Calculated properties

O3Sb2 in Imm2, orthorhombic by DFT-PBE -> volume 24 Å^3/atom; vs lab value: O3Sb2 (Fd-3m): volume 17.34 Å³/atom (diffraction)
NaFeO2 (sodium iron oxide) in P6_3/mmc, hexagonal by r2SCAN+U -> volume 11 Å^3/atom; vs lab value: NaFeO2 (Pna21): volume 13.60 Å³/atom (diffraction)
MgV2O6 (magnesium vanadium oxide) in C2, monoclinic by DFT (r2SCAN) -> volume 17 Å^3/atom; vs lab value: MgV2O6 (C2/m): volume 11.28 Å³/atom (diffraction)
TiFeGe (titanium iron germanide) in P-62m, hexagonal, nonmagnetic calculation by DFT (r2SCAN) -> volume 13 Å^3/atom
LiSrF3 (lithium strontium fluoride) in R-3c, rhombohedral by r2SCAN0 -> volume 11 Å^3/atom
MnSnSe2Cl in C2/m by r2SCAN+rVV10 -> volume 24 Å^3/atom
Rb3Au3Sn2 in R-3m by DFT (r2SCAN) -> volume 39 Å^3/atom
RhBeAl in P-62m by DFT (r2SCAN) -> volume 12 Å^3/atom